Simulation summary

r2SCAN run on monoclinic MgPbHgSnTe4 (No. 10) (remark: doubtful: differences from other cells or methods may come from unequal k-meshes, smearings or other settings; without LO-TO splitting) finished: highest zone-center phonon frequency = 174 cm⁻¹
SCAN+rVV10 run on cubic CaPdAg4 (No. 216), -1% biaxial strain parallel to (111) finished: volume = 19 Å³ per atom
SOGGA run on B2 AuMg (No. 221), +2.25% (001) biaxial strain, out-of-plane dimension fixed finished: computed band gap = 0.0 eV
r2SCAN run on CsKNaLiTe2 (Pmm2) finished: volume = 36 Å³ per atom
PBEsol run on orthorhombic W2Mo2Ru3Pt (No. 35) finished: computed band gap = 0.0 eV
r2SCAN run on chalcopyrite ZnSiN2, P = 15 GPa finished: static dielectric constant = 8
DSH run on triclinic Ca4AsP11 (No. 1) finished: computed smallest direct gap = 2.120 eV
r2SCAN run on cubic TiPtSi (No. 216), P = 8 GPa finished: lowest optical phonon at the zone centre (negative if imaginary) = 277.3 cm⁻¹, mean lattice thermal conductivity at 300 K = 39.53 W/(m K), mean lattice thermal conductivity at 300 K with a single isotope of each element = 41.54 W/(m K)
TM run on famatinite (Cu3SbS4) finished: density of states within about 0.2 eV of the Fermi level = 0.168 states/eV per atom
SCAN run on monoclinic HfZrSb (No. 15) (remark: doubtful: it includes the strain energy of another functional's geometry) finished: formation energy = -0.6 eV per atom
PBEsol run on monoclinic Sc2TeS2 (No. 9) finished: highest zone-centre vibration of the computed cell = 328.1 cm⁻¹, energy of mixing from Sc2S3 and Sc2Te3 in the C2/c structure = 59.31 meV/atom
PBEsol run on orthorhombic Zn2Cd3S2Te3 (No. 44) finished: volume = 28 Å³ per atom
PBEsol run on rhombohedral Al4P3Sb (No. 160) finished: volume = 22 Å³ per atom
MACE-MPA-0 (machine-learned potential) run on rhombohedral Zr4Cr (No. 166) finished: formation energy = 0.1 eV per atom
HSE06 run on L12 TiPd3, -0.75% biaxial strain parallel to (111) (remark: without LO-TO splitting) finished: highest zone-center phonon frequency = 230 cm⁻¹
HSE06 run on NbNi (Pmma) finished: computed band gap = 0.0 eV
HSE06 run on rhombohedral InBNP (No. 160), P = 15 GPa finished: volume = 13 Å³ per atom
AM05 run on SnGeO4 (Cmmm), -1.5% biaxial strain in the (001) plane finished: volume = 11 Å³ per atom
r2SCAN run on rhombohedral Al5NAs4 (No. 160) finished: lowest optical phonon at the zone centre (negative if imaginary) = 43.37 cm⁻¹
HSE06 run on tetragonal CaAu2Ge2 (No. 139) finished: volume = 21 Å³ per atom [measured: volume 20.08 Å³/atom (diffraction)]
PBEsol run on rhombohedral BaSrPtGe (No. 160) (remark: doubtful: two programs disagree under PBEsol) finished: Drude plasma energy (along c) = 0.439 eV, resistivity times mean free path, ρλ (along c) = 369.7 10⁻¹⁶ Ω m²
vdW-DF-C09 run on rhombohedral In2Ga2As3Sb (No. 160) finished: density of states within about 0.2 eV of the Fermi level = 0.037 states/eV per atom
PBEsol run on monoclinic SrAl4S7 (No. 15), uniaxial [010] strain of +2% finished: energy relative to the unstrained cell = 1.524 meV/atom, uniaxial stress, positive in tension = 1.018 GPa
HISS run on tetragonal Ti3Pd (No. 139) finished: computed band gap = 0.0 eV